DFT results

- NiYO3 (No. 62): DFT (r2SCAN) magnetic moment 0.20 μB/atom
- BAl3P3As (No. 156): DFT (r2SCAN) hole mass (harmonic mean over directions) 0.352 m_e, shear modulus (Hill average) 52.31 GPa, Young's modulus (Hill average) 132.2 GPa, elastic constant C11 157.9 GPa, elastic constant C12 58.12 GPa
- Sc2MgSe2S2 (No. 5): hybrid DFT (HSE06) formation energy -1.65 eV/atom
- FeAgO2 (No. 194), 90° spin spiral: WC largest spin moment on one atom 0.992 μB, energy relative to the parallel start 8.459 meV per Fe atom
- RaCaScPO6 (F-43m): PET-MAD-S 1.6 (machine-learned potential) shear modulus (Hill average) 67.28 GPa, Young's modulus (Hill average) 179.2 GPa, elastic constant C11 301.1 GPa, elastic constant C12 115.9 GPa, elastic constant C44 54.20 GPa, Poisson's ratio (Hill average) 0.332
- SrNa2Se2 (No. 164), +1% isotropic strain within the (11-20) plane: DFT (PBEsol) volume 27.4 Å³/atom
- Sn4CuAuPd2 (No. 164): LDA (VWN) (remark: doubtful) density of states within about 0.2 eV of the Fermi level 0.385 states/eV per atom
- C2N4O4Te3 (No. 15), uniaxially strained by +2% along [100]: r²SCAN+D3(BJ) volume 17.8 Å³/atom
- Ni2ZnLu2 (No. 71): HSE12s+SOC volume 17.7 Å³/atom
- Al2AuPd (No. 123): PET-MAD-S 1.6 (machine-learned potential) formation energy -0.57 eV/atom
- CuMgSSe (No. 160): DFT (r2SCAN) density 3.840 g/cm³, mean distance to the nearest neighbour 2.370 Å, lattice constant a 3.905 Å, lattice constant c 39.06 Å, mean distance from the Cu site to its 4 nearest neighbours 2.357 Å
- Al4Co2Mn (No. 166): RPA@PBEsol (remark: doubtful: it includes the strain energy of another functional's geometry) formation energy -0.38 eV/atom
- PtMoHfS6 (No. 8): rVV10 formation energy -0.87 eV/atom
- GaInO3 (No. 169), uniaxially strained by -3% along [0001]: DFT (r2SCAN) electron effective mass 0.33 m_e
- Ni6Co2FeMn3 (No. 25), +2% biaxial strain in (001), no Poisson relaxation: hybrid DFT (HSE06) magnetic moment 1.82 μB/atom
- VNb3Se8 (No. 187): DFT-LDA (remark: doubtful) volume 19.8 Å³/atom
- CoPbC2O6 (No. 166): optB88-vdW (remark: doubtful: it includes the strain energy of another functional's geometry) formation energy -1.34 eV/atom
- PbCd3S2Te2 (No. 160): r²SCAN+rVV10 formation energy -0.53 eV/atom
- Ir5Cr (No. 65), moments aligned ↑↑↓: DFT (r2SCAN) (remark: doubtful: it includes the strain energy of another functional's geometry) energy relative to the parallel start 202.4 meV per Cr atom
- AsNi2GaO6 (R3), on the lattice of SbNi2GaO6: DFT (PBEsol) shear modulus (Hill average) 56.41 GPa, Young's modulus (Hill average) 148.8 GPa, elastic constant C11 256.2 GPa, elastic constant C12 109.9 GPa, elastic constant C13 70.82 GPa, elastic constant C33 223.2 GPa
- Al2GaIn2N5 (No. 119): PET-OMAD-S (machine-learned potential) bulk modulus 164 GPa
- Lu2SeO5 (No. 39): r²SCAN+D3(BJ) volume 13.6 Å³/atom
- Sb3AuO6 (P2/m): MACE-MPA-0 (machine-learned potential) lowest optical phonon at the zone centre (negative if imaginary) -126.8 cm⁻¹
- A15 V3Ge (Pm-3n), +1.5% uniaxial strain along [110]: hybrid DFT (HSE06) (remark: doubtful: the cells may differ in a second way, such as a distortion that only some of them made, so their differences needn't come from the stated change) volume 13.2 Å³/atom [measured: unstrained V3Ge (Pm-3n): volume 13.61 Å³/atom (diffraction)]